Computed values

MS2 gives alabandite (manganese sulfide) a formation enthalpy of -0.79 eV per atom. Experimentally, it has a formation enthalpy of -214 kJ/mol (298 K, thermochemical tables).

LDA predicts that kagome Fe$_3$Sn$_2$ has a mean atomic volume of 14.8 A^3/atom.

GGA-PBEsol predicts that triclinic strontium lithium nitridoaluminate (#2) has a lattice parameter a of 5.829 Å, a unit-cell parameter b of 7.462 Å, a cell parameter along the c axis of 9.909 Å, a unit cell angle ∠(b, c) of 83.56 deg, a unit-cell angle β of 76.81 deg and a unit-cell parameter γ of 79.56 deg.

optB86b-vdW predicts that tetragonal Na$_3$MoO$_4$Cl (#129) has a mean atomic volume of 16.6 A^3/atom. In experiments on Na3MoO4Cl (P4/nmm), the volume is 16.66 Å³/atom (296 K, diffraction).

HISS gives orthorhombic perovskite samarium orthoferrite (on the r2SCAN+U structure) (remark: 4f levels left out) a calculated E$_g$ of 4.60 eV. Measurements on SmFeO3 (Pnma) find an optical gap of 2.06 eV.

r2SCAN0 gives orthorhombic ScSI (#59) (on the r2SCAN+rVV10 structure) a calculated direct band gap of 3.67 eV.

HSE gives Bi4GeTe7 (P-3m1) a lattice parameter a of 4.356 Å and a cell parameter along the c axis of 25.334 Å. As measured, Bi4GeTe7 (P-3m1) has a = 4.348 Å (trigonal).

MS2 predicts that alpha-tungsten hexachloride has a lattice parameter a of 6.399 Å and a cell parameter along the c axis of 17.395 Å. As measured, it has a = 6.088, c = 16.68 Å (α).

GGA-PBEsol predicts that chalcopyrite zinc silicon phosphide has a mean atomic volume of 18.7 A^3/atom.

r2SCANh gives kotoite-type magnesium orthoborate a lattice parameter a of 4.488 Å, a unit-cell parameter b of 5.376 Å and a cell parameter along the c axis of 8.388 Å. In the lab, it shows a = 4.497, b = 5.398, c = 8.416 Å (diffraction, on the paper's own axes).

PET-OMat (a learned potential that was trained on PBE), at its own relaxed structure and not DFT's predicts that cubic trichromium silicide (#223) has a formation enthalpy of -0.34 eV per atom. In experiments on it, the formation enthalpy is -140 kJ/mol (298 K).

MS2 gives tetragonal bismuth copper oxyselenide (#129) a mean atomic volume of 16.9 A^3/atom.